DFT results

## TiHfTaSe₆ in P3m1
r²SCAN+rVV10 results
ΔEf: -1.23 eV/atom

## AgBC₄N₄ in P4̄3m, +1.6% [001] uniaxial strain, lateral dimensions fixed
PBEsol results
computed electronic band gap: 4.16 eV

## SrMgAl₃ in I4̄m2
WC results
average DOS within approximately ±0.2 eV of the Fermi level: 0.270 states/eV per atom

## Ca₂Ni₄AgSb₃ in P4̄m2
PET-OMat-S (machine-learned potential) results
remark: without LO-TO splitting
highest Γ-point phonon frequency: 238 1/cm

## SrMoPO₂ in P4/mmm, external pressure of 8 GPa
r²SCAN results
lattice parameter along the a axis: 3.979 angstrom
c: 4.711 angstrom
theoretical density: 5.491 g/cm³
mean distance to the closest neighbouring atom: 2.227 angstrom
shortest Sr–neighbor distance in the first coordination shell: 2.813 angstrom
first-shell Sr bond distance (max.): 3.083 angstrom

## YbPd₂Pt in P4/mmm, (001) in-plane biaxial strain of +0.8%
r²SCAN+D3(BJ)-ATM results
computed electronic band gap: 0.00 eV

## La₃MnAlS₇ in P6₃, ferromagnetic
LDA+U results
maximum local spin moment: 4.430 Bohr magnetons

## Rb2ReCl6 in Fm-3m, on the lattice of K2ReCl6
HSE06 results
computed electronic band gap: 2.83 eV

## Pb4SSe2Te in C2/m, +1.5% biaxial strain in the (001) plane, other dimensions held
rev-vdW-DF2 results
computed electronic band gap: 0.49 eV

## C6H9N3S2 in P21, +3% biaxial strain in the (001) plane
HSE06+D3(BJ) results
computed smallest valence-to-conduction band gap at the same k-point: 2.938 eV
E(ε) − E(0): 0.890 meV/atom
average in-plane stress (tensile positive): 0.320 GPa

## Pt4Ni3PdAu4Ga4 in I4mm
TM results
average DOS within approximately ±0.4 eV of the Fermi level: 0.362 states/eV per atom

## Li2BrI in P4/mmm
r²SCAN0 results
computed smallest valence-to-conduction band gap at the same k-point: 6.677 eV

## Y4STe5 in C2/m
HSE06 results
computed electronic band gap: 0.00 eV

## CuGeO₃ in R3c
optB86b-vdW results
average DOS within approximately ±0.2 eV of the Fermi level: 0.449 states/eV per atom
spin polarisation near the Fermi level: -95.63 %
maximum local spin moment: 0.609 Bohr magnetons

## Cr in Im3̄m, (001) in-plane biaxial strain of +1%
LDA results
mean atomic volume: 11.0 Å³/atom
measured: unstrained Cr (Im-3m): volume 11.99 Å³/atom (diffraction)

## KHSe in Cc
HSE06 results
computed electronic band gap: 3.63 eV